Compound  Symmetry  System  Functional  Remark  Result  experiment
WSSe  No. 6  -  r2SCAN+rVV10  -  computed band gap 1.02 eV  WSSe (P3m1): optical gap = 1.89 eV (film, 1 layer, 4 K, reflectance contrast and photoluminescence)
nickel sulfide (Ni5S)  No. 2  in the Pd5S lattice  WC  doubtful: the cells may differ in a second way, such as a distortion that only some of them made, so their differences needn't come from the stated change  magnetic moment per atom 0.36 Bohr magnetons per atom  -
Pt5Ag3  Amm2  -1% biaxial strain in the (001) plane  r2SCAN  -  density of states within about 0.2 eV of the Fermi energy 0.745 states/eV per atom; strain-induced change in total energy 2.866 meV per atom; mean in-plane stress σ∥ (positive = tensile) -2.839 GPa  -
C6H6IN  No. 11  -  r2SCANh  -  computed minimum direct band gap 4.520 eV  -
ZrTiPd2Si2  I-4  -  N12-SX  -  computed band gap 0.00 eV  -
Rb3SbF6  R3  -1% biaxial strain in the (0001) plane  HSE06  -  computed band gap 5.65 eV  -
barium manganese sulfide (Ba2MnS3)  No. 62  -  HSE06  not the ground state  volume 27.6 Å³ per atom  volume = 27.35 Å³/atom (25 K, diffraction)
WV3O8  P2/m  -  PBEsol  -  magnetic moment per atom 0.34 Bohr magnetons per atom  -